We ran r²SCAN on EuIn4 (C2/m) and found that its net spin moment is 1.42 μB/atom.
We ran PET-OMAD-S (machine-learned potential) on YAuGe (Cmc2₁) and found that its bulk elastic modulus is 99 GPa.
When YbFe₄Ge₂ (P4₂/mnm) is calculated with GGA-PBEsol, the V/N is 13.5 Å³ per atom. As measured, it has a volume of 14.47 Å³/atom (diffraction).
When a (112̄0) surface slab of SrAlSiH (approximately 8 Å thick, with Cl on the outermost H sites) is calculated with r²SCAN, the E_vac − E_VBM is 4.46 eV.
We ran PBEsol+DMFT on Hf₃CrAl₂C₂ (P3m1) and found that its max. long-lived d moment (PM state) is 1.109 μ_B and its largest instantaneous d-electron local moment is 2.283 μ_B.
When Cd₃Hg₂Se₃S₂ (Cm) is calculated with GGA-PBEsol, the V/N is 27.1 Å³ per atom.
We ran HSE06 on the (110) GaAlNAs surface (P222₁) (7.1 Å thick) and found that its computed Eg (direct) is 1.730 eV.
We ran GGA-PBEsol on the (100) Ba₂UCuO₆ surface (I4/m) (11.4 Å thick) and found that its max. atomic spin moment ms is 0.552 μ_B.
When Pb-site Sb (Sb(Pb)) in MgPbBr₄ (P2/m) (on 1 of 4 sublattice sites) is calculated with PBEsol+SOC, the M_tot per cell is 0.918 μ_B, the max. atomic spin moment ms is 0.235 μ_B and the magnitude of the largest atomic orbital magnetic moment is 0.010 μ_B.
We ran HISS on the (001) EuGa surface (C2/m) (15.7 Å thick) and found that its computed energy band gap is 0.00 eV.
We ran RS-DDH on Hf-site Ta (Ta(Hf)) in BaHfN₂ (P4/nmm) (on 1 of 8 sublattice sites) and found that its computed HOMO-LUMO gap is 0.000 eV.
We ran PET-OMat-S+D3(BJ) (machine-learned potential) on Sb2Te2Se (Cm) and found that its VRH shear modulus G is 18.84 GPa, its E_Hill is 48.24 GPa, its highest Γ-point phonon frequency of the simulation cell is 179.9 cm⁻¹, its mixing enthalpy with respect to R3̄m Sb₂Te₃ and R3̄m Sb₂Se₃ is 4.543 meV per atom and its νH is 0.280.
When the (110) Sn₂OFBr surface (Cmme) (10.3 Å thick) is calculated with LDA, the E_vac − E_VBM is 5.43 eV.
We ran r²SCAN on CaMg₃Ti₄O₁₂ (Pm) and found that its E_f is -3.26 eV per atom.
We ran r²SCAN on Mo₉Pt₂Ag (P2/m) and found that its lattice parameter along the a axis is 5.597 Å, its b is 3.950 Å and its lattice constant c is 8.855 Å.
When Zr2TiIr2In3 (Amm2) is calculated with r2SCAN+SOC, the DOS within ~0.2 eV of EF is 0.327 states/eV per atom.
We ran GGA-PBEsol on the (0001) Mn₃Ge surface (P6₃/mmc) (6.2 Å thick) (remark: doubtful) and found that its surface energy γ is 1.92 J/m².
We ran mBEEF on Zr2Se3Te (Cc) and found that its computed energy band gap is 0.18 eV.
When a neutral Ge vacancy (site 2 of 3) in Si2CGe (Pmm2) (48-atom cell) is calculated with HSE06, the DOS within ~0.4 eV of EF is 0.085 states/eV per atom.
When the (110) surface of CsRb4Br5 (I4/mmm) (10.4 Å film) is calculated with HSE06, the computed energy band gap is 5.25 eV.
When a neutral vacant Hf site (Va(Hf)) (13-fold site) in Hf₆RuAl₂ (P6̄2m) (cell size N_atoms = 27) is calculated with HISS, the DOS within ~0.4 eV of EF is 0.669 states/eV per atom.
When a neutral La vacancy in La2Ni4P3 (I-4m2) (36-atom cell) is calculated with GGA-PBEsol, the DOS within ~0.4 eV of EF is 0.547 states/eV per atom.
We ran HSE06 on the (100) Nb₃W₄Mo₄ surface (C2/m) (14.3 Å thick) and found that its computed energy band gap is 0.00 eV.
When Ga-site Al (Al(Ga)) in Ca₂Pt₂Ga (P1̄) (on 1 of 6 sublattice sites) is calculated with r²SCAN, the substitution energy E_sub is -0.18 eV.
When substitutional Sc (Sc(Ni)) in face-centered cubic nickel (on 1 of 27 sublattice sites) is calculated with GGA-PBEsol (remark: doubtful), the M_tot per cell is 13.49 μ_B.
We ran HSE06 on Zr3Pt (Pm-3n) and found that its DOS within ~0.4 eV of EF is 0.704 states/eV per atom.
We ran HSE06 on a (010) film of Ag2Cu2TeO6 (about 9 Å thick (on the ordered crystal's own axes), with Co for the outermost Cu) and found that its net spin moment is 0.36 μB/atom.
We ran HSE06 on Ge-site Pb (Pb(Ge)) in InGeO₃ (P3̄1m) (on 1 of 6 sublattice sites) (remark: doubtful: it includes the strain energy of another functional's geometry) and found that its substitution energy E_sub is 2.44 eV.
When a neutral Sb vacancy (site 5 of 5) in InGa5AsSb5 (P3m1) (36-atom cell) is calculated with LDA (remark: doubtful), the M_tot per cell is 0.406 μ_B and the max. atomic spin moment ms is 0.067 μ_B.
When InGa₃TeSe₃ (P1) is calculated with HSE06+D3(BJ), the computed widest band gap in the vicinity of the Fermi level is 1.185 eV and the computed HOMO-LUMO gap is 1.185 eV.
We ran GGA-PBEsol on Rh-site Co (Co(Rh)) in CeRh₂Si₂ (I4/mmm) (on 1 of 10 sublattice sites) and found that its lattice parameter along the a axis is 4.026 Å, its lattice constant c is 9.993 Å, its mean distance between the dopant and its 4 nearest neighbours is 2.319 Å and its ΔV/V (per-atom volumes) is -0.987 %.
When In-site Cd (Cd(In)) in MgIn₂Bi (P4/mmm) (on 1 of 16 sublattice sites) is calculated with MACE-MPA-0 (machine-learned potential) (remark: doubtful: it relaxed to a cell whose proportions differ from the given one's by over 8%), the substitution energy E_sub is 0.02 eV.